Computed values

PBEsol run on tetragonal Zr2V6Sb9 [P4/nmm] finished: net spin moment = 0.00 μB per atom
r2SCAN run on rhombohedral Ba3Sc4O9 [R-3] finished: G-modulus = 67 GPa, elastic modulus = 172 GPa
r2SCAN+rVV10 run on hexagonal BaPt [P63/mmc], (20-21) surface finished: electron work function = 2.35 eV
r2SCAN run on monoclinic Cu2In2Te3S [C2] finished: electronic contribution to the dielectric constant from r2SCAN = 11.34
r2SCAN+U run on α-vanadium pentoxide finished: calculated minimum vertical gap between the valence and conduction bands = 2.57 eV [lab value: smallest direct gap = 2.3 eV (powder, diffuse reflectance)]
r2SCAN run on monoclinic Ga12Si36C36AsN11 [Cm] finished: crystal density = 4.06 g/cc, formation energy with respect to competing phases = 91 meV per atom, E_coh = 5.88 eV per atom
RPBE run on orthorhombic TbRe2SiC [Cmcm], (112) surface finished: RPBE adsorption energy of H = -0.90 eV
a fit to the RPA's screening (on r2SCAN's bands) run on tetragonal Mg2CdZnS4 [I-42m] finished: range-separation parameter of the model dielectric function = 1.22 Å⁻¹
r2SCAN run on tetragonal ScTi3As2 [I4mm] finished: cell volume per atom = 16.9 Å³/atom
r2SCAN+rVV10 run on orthorhombic Cu2HgSnTe2S2 [Fmm2], (101) surface finished: γ_surf = 0.46 J m⁻²
derived from HSE06, and from the study of self-trapping (r2SCAN, with the carrier's self-interaction removed), with any spin-orbit correction run on tetragonal Zr4O5N2 [I4cm] finished: calculated self-trapped electron level above the VBM (any SOC correction included in the gap) = 2.78 eV
r2SCAN run on monoclinic PrNi3Ge2 [C2/m] finished: crystal density = 8.21 g/cc, formation energy with respect to competing phases = 15 meV per atom, density of states at the Fermi energy = 0.51 per eV per atom
r2SCAN run on trigonal PbOs2O6 [P-31m] finished: crystal density = 9.03 g/cc, formation energy with respect to competing phases = 45 meV per atom, E_coh = 5.18 eV per atom
G₀W₀@r2SCAN run on monoclinic BaPbO2 [C2/c], atoms: as cut, against: Si finished: one-shot GW band gap = 2.89 eV
r2SCAN run on orthorhombic Ag2ZnIn2S5 [C2221], elements: metals finished: minimum anti-site pair energy = 0.16 eV
r2SCAN run on rhombohedral Sr4V4O11 [R-3m] finished: cell volume per atom = 13.1 Å³/atom
r2SCAN+U, at the ground state's structure run on monoclinic strontium aluminum fluoride [P21/c] finished: estimated energy separation from the Ce³⁺ 5d state to the conduction band minimum = 2.41 eV
r2SCAN+rVV10 run on rhombohedral CdSnBiAs [R3m] finished: net spin moment = 0.00 μB per atom
r2SCAN+rVV10 run on monoclinic CaZrV2O8 [C2/c] finished: net spin moment = 0.00 μB per atom
r2SCAN+rVV10 run on hexagonal Th5Bi3 [P63/mcm] (remark: the magnetic order is undecided) finished: net spin moment = 0.16 μB per atom
r2SCAN run on orthorhombic Y2Ti3O9 [Pmc21] finished: compression modulus = 170 GPa
HSE06 run on GaS [R-3m] finished: calculated E_gap = 2.41 eV [lab value: GaS (3-layer polytype, R-3m): band gap = 2.55 eV (film, room-temperature photoluminescence)]
r2SCAN+U run on triclinic V2Si4O11 [P-1], neutral vacant oxygen site, O-rich finished: formation enthalpy = 4.91 eV
PBEsol+U+V (U and V by linear response) run on pseudobrookite ferric titanate, element: Fe finished: largest magnetic moment on any atom calculated with PBEsol+U+V = 3.84 μ_B
spin-polarised G₀W₀@r2SCAN run on monoclinic Ti2VO5 [C2/c], start: r²SCAN finished: energy of the lowest unoccupied d state above the CBM (G0W0 from r2SCAN) = 0.00 eV
r2SCAN run on orthorhombic CdBe2Se3 [Fdd2], (100) surface finished: ionization potential = 6.14 eV
r2SCAN+rVV10 run on orthorhombic K2PdAs2 [Cmcm] finished: compression modulus = 26 GPa
DD-RSH-CAM run on orthorhombic lithium metasilicate [Cmc21] finished: calculated lowest direct band-to-band transition energy minus band gap in DD-RSH-CAM = 0.35 eV
r2SCAN run on monoclinic NdRh3Sb2 [C2/m], (11-3) surface finished: electron work function = 4.25 eV
r2SCAN run on orthorhombic ScNiSi3 [Cmmm] finished: crystal density = 4.14 g/cc, formation energy with respect to competing phases = -22 meV per atom, E_coh = 5.18 eV per atom, density of states at the Fermi energy = 0.24 per eV per atom [lab value: ScNiSi3 (Amm2): density = 4.09 g/cm³ (measured density)]
r2SCAN run on triclinic Bi3MnNb12O36 [P1], (120) surface (remark: perhaps lowered by a distortion) finished: γ_surf = 0.99 J m⁻²
r2SCAN run on SmCuAl3 [I4mm], (100) surface finished: electron work function = 4.17 eV